First-principles data

compound; space group; system; theory; remark; volume [Å³/atom]; measured
VHfSSe3; P3m1; spins alternating (10-10) planes; PBE+D3(BJ); -; 20.7; -
tetragonal PbCr₃P; P-42₁m; -; DFT (PBEsol); doubtful; 15.2; -
KLaTi2O6; P4/mmm; -0.8% biaxial strain in the (001) plane; PET-OMat-S (machine-learned potential); -; 12.1; -
rhombohedral SnIn₅; R32; +1% isotropic strain within the (0001) plane; SevenNet-l3i5 (machine-learned potential); doubtful: it relaxed to a cell whose proportions differ from the given one's by over 8%; 27.8; -
rhombohedral Hg₂SeTe; R3m; +2% strain applied along the [0001] axis; PET-OMat-S (machine-learned potential); -; 34.2; -
trigonal Sn₂Ge₅Si; P3m1; -; DFT-LDA; -; 25.2; -
monoclinic CPb₃; Pm; -; DFT (PBEsol); -; 28.4; -
fcc Cu; -; -; DFT (PBEsol); -; 11.3; volume = 11.49 Å³/atom (180 K, diffraction)
Na8SeS3; Pm-3m; -; DFT (PBE); -; 24.4; -
hexagonal Pd₂SeTe; P-6m2; +1% isotropic strain within the (11-20) plane; DFT (PBE); -; 20.5; -
hexagonal TaSi₂; -; -; DFT (PBE); -; 14.7; volume = 14.47 Å³/atom (diffraction)
CdI2-type SnSe₂; -; +0.5% strain applied along the [1-100] axis; MACE-MPA-0+D3(BJ) (machine-learned potential); -; 25.8; unstrained SnSe2 (P-3m1): volume = 25.73 Å³/atom (diffraction)
hexagonal Ga₆Co₆Eu; P6/mmm; -; PBE+U; -; 14.1; -
orthorhombic MoVTi₂Si₄; Pmm2; -; PET-OMAD-S (machine-learned potential); doubtful: it relaxed to a cell whose proportions differ from the given one's by over 8%; 14.0; -
cubic Rh; Fm-3m; -; MS2; -; 13.5; volume = 13.75 Å³/atom (diffraction)
ferroelectric TaLiO₃; R3c; -0.5% strain applied along the [11-20] axis; DFT (PBEsol); -; 10.5; unstrained TaLiO3 (R3c): volume = 10.56 Å³/atom (diffraction)
rhombohedral Sc₃InO₆; R3; -; DFT (PBE); -; 12.3; -
Ba4HfZr3O12; Im-3m; +2% biaxial strain in the (001) plane; PET-OMAD-S (machine-learned potential); -; 15.0; -
face-centered cubic Nb; -; -; GFN1-xTB (tight binding); -; 19.1; Nb (Im-3m): volume = 18.07 Å³/atom (diffraction)
ThCr2Si2-type Cu₂BaS₂; -; -; rSCAN; -; 19.2; Cu2BaS2 (Pnma): volume = 19.67 Å³/atom (diffraction)
Sc4Al3N7; R-3m; -3% biaxial strain in the (0001) plane; PET-MAD-S 1.6 (machine-learned potential); -; 9.5; -
cubic ZrHfSrBaO₆; F-43m; -; MACE-MPA-0 (machine-learned potential); -; 14.8; -
Sr2SnGeF8; P4mm; -; rVV10; -; 15.4; -
tetragonal AgCsO; I4/mmm; relaxed from I4/m; DFT (PBEsol); -; 26.3; volume = 26.96 Å³/atom (diffraction)